DFT results

Within r2SCAN, BaSr₂Ca₄ [I4/mmm] is found to have a density of 2.24 g/cm³ and a cohesive energy of 1.97 eV/atom. Within r2SCAN, Ta₂VB₄C [R3̄m] is found to have a magnetic moment of 0.00 μB per atom. Within r²SCAN+rVV10, Tl2HfBr6 [P21/c] is found to have a formation energy of -1.36 eV per atom. Within r2SCAN, YCuMn2O6 [Pmn21] is found to have a largest atomic moment of 2.82 μB, a magnetisation of 0.69 T, a size of the spin polarisation at Fermi level of 100 % and a lead of parallel spins over the best other order of 27 meV per magnetic atom. Within r2SCAN, the (111) surface of WMoB2 [Amm2] is found to have a surface energy of 2.51 J/m². Be3Ga2B2S9 [P1] was studied in the RPA on formation and cohesion (on PBEsol's orbitals), where its formation energy by the RPA equals -0.89 eV per atom and its cohesive energy by the RPA equals 4.01 eV per atom. Within r2SCAN, Sc3MnC4 [Immm] is found to have a formation energy of -0.55 eV per atom. Within HSE06, KLiSi₂O₅ [P2₁] is found to have a calculated band gap of 6.46 eV. LiLa2SbO6 [P21/c] was studied in PET-MAD corrected by r²SCAN, where its mean linear thermal expansion from 300 K to 1200 K in dynamics under a potential corrected by DFT equals 14.0 10⁻⁶/K, its size of the mean linear thermal expansion from 300 to 1200 K equals 14.0 10⁻⁶/K and its largest less least expansion among the cell's axes, from 300 K to 1200 K, in dynamics under a potential corrected by DFT equals 8.1 10⁻⁶/K. cubic Cs₂AgFeCl₆ was studied in HSE06, where its volume equals 27.9 Å³ per atom. Experiment gives Cu3Mo2O8(OH)2 (P-1) a volume of 12.19 Å³/atom (296 K, diffraction). Cu₃Mo₂O₈(OH)₂ [P1̄] was studied in r2SCAN, where its volume equals 12.2 Å³ per atom. Hf8Rh5B6 [Pm-3m] was studied in r2SCAN, where its formation energy equals -0.23 eV per atom.